Crystal & Symmetry & System & experiment & Theory & Volume [Å3/atom] \\
\hline
monoclinic Sr$_5$CaO$_6$ & C2/m & biaxial ε$_∥$ = -3%, (010) plane & - & rigid-ion Morse (force field) & 15.8 \\
tetragonal YCrGa$_5$ & P4/mmm & ferromagnetic (110) sheets with alternating magnetization & - & DFT (PBEsol) & 17.7 \\
trigonal Cr$_2$PdTe$_6$ & P$\bar{3}$1m & under 4 GPa & - & OFR2 & 23.2 \\
orthorhombic strontium molybdenum trioxide & Imma & - & - & r2SCAN meta-GGA & 12.5 \\
Tl5AuO2Se & P4/mmm & - & - & DFT (PBEsol) & 27.7 \\
rhombohedral Pb$_7$STe$_6$ & R$\bar{3}$m & under 2 GPa & - & MACE-MPA-0 (machine-learned potential) & 32.6 \\
monoclinic In$_3$BN$_2$Sb$_2$ & Pm & - & - & DFT-LDA & 20.2 \\
anti-CdCl2-type Cs2O & R-3m & +1.5% biaxial strain in the (0001) plane & unstrained Cs2O (R-3m): volume = 33.10 Å³/atom (diffraction) & DFT-LDA & 31.1 \\
monoclinic Zn$_3$SbI$_3$ & Pm & - & - & r2SCAN meta-GGA & 34.2 \\
monoclinic Ga$_6$AlInAs$_7$Sb & Cm & uniaxial [001] strain of -1.5% & - & GFN1-xTB (tight binding) & 24.2 \\
triclinic C$_{16}$H$_4$Br$_4$N$_4$ & P$\bar{1}$ & biaxial ε$_∥$ = +2.4%, (100) plane & - & r2SCAN+D4 & 13.9 \\
hexagonal CoNiAs & P$\bar{6}$2m & - & - & DFT (PBEsol) & 11.7 \\
MnFe4PdNi2 & Pmmm & - & - & DFT (PBEsol) & 11.8 \\
MoCoGe & Pnma & - & - & r2SCAN meta-GGA & 13.2 \\
orthorhombic In$_2$Al$_2$PAs$_3$ & Cmmm & - & - & PET-MAD-S 1.6 (machine-learned potential) & 20.2 \\
CsY2TlTe4 & P-6m2 & - & - & r2SCAN meta-GGA & 37.4 \\